Calculated properties

Formula; Symmetry; System; experimental value; Functional; Remark; Result
ScPt7; #225; gold on the platinum site (next to 10 Pt and 2 Sc), 1 in 28; -; HISS; -; density of states within about 0.4 eV of the Fermi energy 0.654 states/eV per atom
MoCr; -; slab cut parallel to the (110) plane, about 10 Å thick, with W for the outermost Cr; -; DFT-HSE06; -; vacuum work function 5.0 eV
Cd2ZnSe3 (11-20); #156; 10.5 Å film; -; DFT-PBEsol; -; surface formation energy 0.3 J/m2
HfTi4NbN6; #156; bismuth on the titanium site (site 1 of 4), 1 in 16; -; DFT-r2SCAN; doubtful: the cells may differ in a second way, such as a distortion that only some of them made, so their differences needn't come from the stated change; density of states within about 0.4 eV of the Fermi energy 0.400 states/eV per atom
moncheite (PtTe2); -; titanium on the platinum site, 11.1% Ti; -; MGGAC; -; density of states within about 0.4 eV of the Fermi energy 0.323 states/eV per atom
NaCNS; #62; chlorine on the sulfur site, 1 in 8; -; AM05; doubtful: it includes the strain energy of another functional's geometry; substitution energy 1.4 eV
Pd2Au4In3; -; slab cut parallel to the (001) plane, about 8 Å thick (on the ordered crystal's own axes), with Ag for the outermost In; -; WC; -; density of states within about 0.2 eV of the Fermi energy 0.361 states/eV per atom
SnGe3Se3Te; Amm2; -; -; DFT-HSE06; -; mean atomic volume 25 Å3/atom
LaCuGa; P-62m; (10-10) surface, 18.2 Å film; -; DFT-PBEsol; -; vacuum work function 2.8 eV
BaSi2; #191; -; -; HSE12; -; density of states within about 0.4 eV of the Fermi energy 0.428 states/eV per atom
VO; #129; -; -; DFT-PBEsol; -; "density of states within about 0.2 eV of the Fermi energy 0.763 states/eV per atom; mean magnitude of the group velocity on the Fermi surface 3.376 10⁵ m/s"
Cu3AsS4; #215; cadmium on the arsenic site, 1 in 4; -; vdW-DF-C09; doubtful: it includes the strain energy of another functional's geometry; substitution energy -0.7 eV
Mn3N2; #123; -; Mn3N2 (I4/mmm): ordered moment 3.4 μB (for Mn, 11 K, neutron powder diffraction); SCAN+rVV10; -; "density of states within about 0.4 eV of the Fermi energy 0.436 states/eV per atom; largest local spin magnetic moment μ_spin 3.225 Bohr magnetons"
Hf2ZrGeO8; #121; neutral native hafnium interstitial, 24-atom cell; -; DFT-HSE06; -; calculated gap between the highest occupied and lowest unoccupied levels 1.620 eV
TaSn3S2Se6; #156; neutral selenium-on-tin antisite defect (site 3 of 3), 48-atom cell; -; TM; -; density of states within about 0.4 eV of the Fermi energy 0.210 states/eV per atom
Sc2PtSn; #11; neutral platinum vacancy, 32-atom cell; -; DFT-PBEsol; -; density of states within about 0.4 eV of the Fermi energy 0.587 states/eV per atom
ordered K1.75Li0.25O; #215; -; -; LAK; -; calculated energy band gap 2.2 eV
Zr2TiNbN4 (11-20); #187; 7.6 Å film; -; r²SCAN+rVV10; doubtful: it includes the strain energy of another functional's geometry; surface formation energy 2.8 J/m2
FeAl2B2; #127; -; -; DFT-HSE06; -; "density of states within about 0.4 eV of the Fermi energy 0.230 states/eV per atom; spin polarisation near the Fermi level -40.34 %; largest local spin magnetic moment μ_spin 1.597 Bohr magnetons"
ordered W0.5Mo0.5S2; -; neutral molybdenum vacancy in a sheet, 24-atom cell, from the pure elements; -; DFT (LDA); doubtful: it includes the strain energy of another functional's geometry; formation enthalpy 7.5 eV
YAu4Zn3; #166; scandium on the yttrium site, 1 in 4; -; DFT (LDA); -; density of states within about 0.4 eV of the Fermi energy 0.371 states/eV per atom
Pd4Cu3Sn2; C2/m; -; -; DFT-r2SCAN; -; density of states within about 0.4 eV of the Fermi energy 0.300 states/eV per atom
ordered Ga0.4Al0.6P0.5Sb0.5; #1; neutral phosphorus vacancy (site 1 of 5), 40-atom cell, from the pure elements; -; DFT (LDA); doubtful: it includes the strain energy of another functional's geometry; formation enthalpy 3.7 eV
CaNiRuGe2; #119; neutral interstitial nitrogen, 25-atom cell, from the pure elements; -; rVV10; doubtful: it includes the strain energy of another functional's geometry; formation enthalpy 0.9 eV
URhAl; #189; -; ordered moment 0.94 μB (ZrNiAl type, for U, polarized neutron diffraction); DFT-HSE06; -; "density of states within about 0.4 eV of the Fermi energy 0.502 states/eV per atom; spin polarisation near the Fermi level 6.51 %; largest local spin magnetic moment μ_spin 1.983 Bohr magnetons"
Mg4NiO5 (100); #12; 12.8 Å film; -; DFT-PBEsol; -; surface formation energy 3.1 J/m2
PdPt3Cu2Al2; Fmm2; -; -; DFT-PBEsol; -; "density of states within about 0.4 eV of the Fermi energy 0.244 states/eV per atom; G_H 80.74 GPa; Young's modulus (Voigt–Reuss–Hill average) 214.7 GPa; maximum zone-centre phonon frequency ω_max of the modelled cell 350.4 cm-1; mixing energy relative to Pt2CuAl and Pd2CuAl in the Pmmm structure -4.818 meV atom⁻¹; ν (Hill average) 0.330"
mu-Ta6Fe7 (10-11); -; 12.3 Å film; -; optPBE-vdW; doubtful: it includes the strain energy of another functional's geometry; surface formation energy 3.2 J/m2
MgVRu2; #123; -; -; PET-MAD-S 1.6 (machine-learned potential); -; "G_H 73.66 GPa; Young's modulus (Voigt–Reuss–Hill average) 193.1 GPa; second-order elastic constant C11 383.7 GPa; second-order elastic constant C12 117.4 GPa; second-order elastic constant C13 78.20 GPa; second-order elastic constant C33 255.2 GPa"
TaPt5 (010); #12; 7.8 Å film; -; DFT-PBEsol; -; density of states within about 0.2 eV of the Fermi energy 0.748 states/eV per atom
MgLa2O4 (110); #64; 10.0 Å film; -; DFT-HSE06; -; "nearest-neighbor distance averaged over all atoms 2.132 Å; slab thickness d between the centres of the outermost atoms 9.519 Å; minimum nearest-neighbour distance 1.970 Å"
antifluorite Rb2O; Fm-3m; (110) surface, 19.0 Å film; -; DFT (LDA); -; E_vac − E_VBM 1.9 eV